{"compound": "B2 MnZn", "method": "LDA", "DOS near EF (about ±0.4 eV) [states/eV per atom]": 0.695, "largest single-site spin moment (m_max) [μ_B]": 3.375, "measured": "Mn0.50Zn0.50 (alloy, β1, CsCl type, Pm-3m): ordered moment 3.4 μB (for Mn, canted, total Mn moment, neutron diffraction)"}
{"compound": "CaV2As2", "space_group": "P-3m1", "system": "(11-20) surface, 7.9 Å film", "method": "PET-OMat-S (machine-learned potential)", "surface energy γ [J/m^2]": 1.04}
{"compound": "Na2TaNbO6 (sodium tantalum niobium oxide)", "space_group": "#83", "method": "rSCAN", "remark": "doubtful: it includes the strain energy of another functional's geometry", "enthalpy of mixing ΔH_mix from the P4/mbm end members NaNbO3 and NaTaO3 [meV/atom]": 0.289}
{"compound": "ordered Sn0.25Si0.75", "space_group": "#11", "system": "substitutional bismuth on the tin site, 1 of 8 replaced", "method": "PET-OMAD-S (machine-learned potential)", "substitution energy [eV]": 0.74}
{"compound": "GaInSeTe", "space_group": "#160", "system": "2D sheet, 3-layer", "method": "PBE+D3(BJ)", "remark": "doubtful", "CBM depth below vacuum [eV]": 4.85}
{"compound": "Mo-Ni compound MoNi4", "space_group": "#87", "method": "WC", "theoretical bandgap [eV]": 0.00, "measured": "band gap 0 eV (metallic, no gap)"}
{"compound": "Mn-Co compound MnCo2", "space_group": "#164", "system": "(0001) surface plane, 5.9 Å thick film", "method": "r²SCAN", "remark": "doubtful", "work function [eV]": 4.76}
{"compound": "In2TeSe", "space_group": "R3m", "system": "sheet, 1 layer", "method": "revPBE+D3", "remark": "doubtful", "CBM depth below vacuum [eV]": 4.39}
{"compound": "chalcopyrite AlCuSe2", "space_group": "#122", "system": "substitutional tellurium on the selenium site, 1 of 16 replaced", "method": "LDA", "theoretical largest eigenvalue gap in the neighborhood of the Fermi level [eV]": 0.859, "theoretical HOMO-LUMO gap [eV]": 0.859, "measured": "undoped AlCuSe2 (I-42d): band gap 2.72 eV (298 K, direct)"}
{"compound": "AsGaInN", "space_group": "#160", "system": "(11-20) surface plane, 3.6 Å thick film", "method": "LDA", "surface energy γ [J/m^2]": 0.14}
{"compound": "Fe2P-type Co2P", "method": "LDA", "DOS near EF (about ±0.4 eV) [states/eV per atom]": 1.051, "spin polarization near the Fermi level [%]": -49.30, "largest single-site spin moment (m_max) [μ_B]": 0.715}
{"compound": "O7Sc2SiTi", "space_group": "#8", "system": "neutral vacancy on the oxygen sublattice (site 3 of 5), supercell size: 33 atoms, reference: pure elements", "method": "LDA", "remark": "doubtful: it includes the strain energy of another functional's geometry", "defect formation energy [eV]": 6.26}
{"compound": "ZrPtSi (zirconium platinum silicide)", "space_group": "#62", "system": "(001) surface plane, 7.5 Å thick film", "method": "LDA", "work function [eV]": 3.81}
{"compound": "GaAl2InO6 (gallium aluminum indium oxide)", "space_group": "#8", "method": "PBE", "avg. distance from Al to its 4 NNs [Å]": 1.920, "avg. distance from In to its 4 NNs [Å]": 2.019}
{"compound": "rhombohedral In2O3", "system": "(0001) surface plane, 7.4 Å thick film", "method": "PBEsol", "CBM depth below vacuum [eV]": 5.52, "measured": "In2O3 (Ia-3): electron affinity 4.5 eV"}
{"compound": "Y2O3 (yttrium oxide)", "space_group": "#167", "system": "(0001) surface plane, 5.1 Å thick film", "method": "PBE", "mean nearest-neighbour distance [Å]": 2.112, "geometric slab thickness excluding atomic radii [Å]": 3.738, "minimum distance between any two atoms [Å]": 2.070}
{"compound": "Mn-Fe-Co compound MnFe2Co2", "space_group": "#12", "method": "PET-OMat-S (machine-learned potential)", "formation energy from the elements [eV/atom]": 0.01}
{"compound": "BiO5P", "space_group": "#9", "system": "substitutional germanium on the bismuth site, 1 of 6 replaced", "method": "PBEsol", "total magnetization of the cell [μ_B]": 0.986, "largest single-site spin moment (m_max) [μ_B]": 0.171}
{"compound": "HfNbTi2O8 (hafnium niobium titanium oxide)", "space_group": "#35", "system": "neutral vacancy on the titanium sublattice (site 2 of 2), simulation box of 24 atoms", "method": "vdW-DF-C09", "remark": "doubtful", "DOS near EF (about ±0.4 eV) [states/eV per atom]": 0.365}
{"compound": "ordered In0.375Al0.625As", "space_group": "#38", "method": "PBEsol", "remark": "doubtful: it includes the strain energy of another functional's geometry", "formation energy from the elements [eV/atom]": -0.33}
{"compound": "LiBiO3 (lithium bismuth oxide)", "space_group": "#167", "system": "(11-20) surface plane, 8.2 Å thick film", "method": "PBE", "theoretical smallest valence-to-conduction band gap at the same k-point [eV]": 0.174, "measured": "bulk LiBiO3 (Pccn): optical gap 1.8 eV (diffuse reflectance)"}
{"compound": "Ga6TeSe5", "space_group": "Cm", "method": "r2SCAN+D3(BJ)", "average interlayer spacing [Å]": 8.133}
{"compound": "BaSrTiSnO6", "space_group": "Pmmm", "method": "MACE-MPA-0 (machine-learned potential)", "Debye temperature from elastic constants [K]": 532.0}
{"compound": "h-GaTe", "system": "2D sheet, 4-layer", "method": "PBE+D3(BJ)", "ionization energy [eV]": 4.61, "measured": "GaTe (C2/m): ionisation energy 4.95 eV"}